First-principles data

Experimentally, OsAsS (P21/c) has a band gap of 1.3 eV (powder, 300 K, optical). Calculations on osarsite (OsAsS) (P21/c, #14) with QSGW yield a calculated band gap of 1.83 eV. Calculations on LiTi4O8 (Cm) with r2SCAN yield a bulk modulus B of 187 GPa. With RPBE, we obtain for Ba5Zn5In (0001) (P-6m2, #187) an energy of nitrogen adsorption with the revised Perdew–Burke–Ernzerhof (RPBE) functional of -0.57 eV. Calculations on an Al_Ti center in Pb3ZrTi2O9 (Pmm2, #25) with the study of a defect (r2SCAN, against HSE06's band edges, with one trapped carrier's self-interaction removed) yield a defect formation energy (DFE) with EF at the center of the band gap, under defect-favoring growth conditions of 0.01 eV. With r2SCAN, we obtain for CaTiAs2 (R-3m, #166) a bulk modulus B of 78 GPa. With r2SCAN, we obtain for ZrCuGeAs (P4/nmm, #129) a mean atomic volume of 16.6 Å³ per atom. Calculations on L11 NiCu (10-14) with r2SCAN+rVV10 yield a surface energy γ of 2.49 J/m². With r2SCAN, we obtain for Nb14S5 (Pnma, #62) a shear modulus of 88 GPa and a Young modulus of 230 GPa.